Computed values

crystal; space group; case; functional; result; experimental value
Ni3SbI3; Pm; -; PET-OMat-S (machine-learned potential); bulk elastic modulus 37 GPa; -
In2CoAu3Sn3; P3m1; on the lattice of In2AgAu3Sn3; vdW-DF2; "DOS near EF (about ±0.2 eV) 0.658 states/eV per atom; largest atomic spin magnetic moment 1.635 μ_B"; -
TaMo3SSe7; Pm; -; r²SCAN-L; DOS near EF (about ±0.4 eV) 0.308 states/eV per atom; -
MnPd8; I4/mmm; -; PBEsol; "near-EF spin polarization 14.68 %; G_VRH 64.45 GPa; Young's modulus (Voigt–Reuss–Hill average) 173.9 GPa; elastic stiffness constant C11 301.1 GPa; elastic stiffness constant C12 105.9 GPa; elastic stiffness constant C13 169.6 GPa"; -
Mo3Ru3Ga2 intermetallic; R3m; +1% biaxial strain in the (0001) plane; optB86b-vdW; DOS near EF (about ±0.2 eV) 0.490 states/eV per atom; -
TaWMo4CuIr; Pmm2; -; HSE06; mean atomic volume 15.2 A^3/atom; -
Sn2H2Cl4; P21/c; at 0.5 GPa; TM; calculated lowest direct bandgap 3.452 eV; -
niobium titanium tungsten carbide (Nb2TiWC4); P3m1; -; HSEsol+SOC; calculated bandgap energy 0.00 eV; -
Na4HClBr2; P2/m; -; HSE06; conduction-band effective mass 0.57 mₑ; -
lead magnesium zinc selenide (PbMg2ZnSe4); Pm; -; PBEsol; mean atomic volume 27.6 A^3/atom; -
CrIr2Ni9 intermetallic; P4/mmm; on the lattice of CrFe2Ni9; SevenNet-l3i5 (machine-learned potential); "elastic stiffness constant C44 138.2 GPa; Voigt-Reuss-Hill Poisson ratio ν_VRH 0.340; isotropic aggregate VP 5.826 km/s; polycrystalline shear wave velocity 2.867 km/s; Debye temperature from elastic wave velocities 429.8 K"; -
mercury magnesium telluride (Hg2MgTe3); P-3m1; -; BEEF-vdW; calculated bandgap energy 0.00 eV; -
TbRu2CP; Cmcm; -; r2SCAN; calculated bandgap energy 0.00 eV; -
hexagonal diamond tin; -; -; PBEsol; mean atomic volume 34.8 A^3/atom; Sn (I41/amd): volume = 27.05 Å³/atom (diffraction)
germanium diselenide (GeSe2); I-42d; +1.6% biaxial strain in the (001) plane; G0W0+BSE; BSE refractive index at 589 nm 2.666; unstrained GeSe2 (phase not stated): refractive index = 2.83 (at 589 nm, middle principal value)
La3Pt2AuIn3 intermetallic; P-62m; -; HSE06; calculated bandgap energy 0.00 eV; -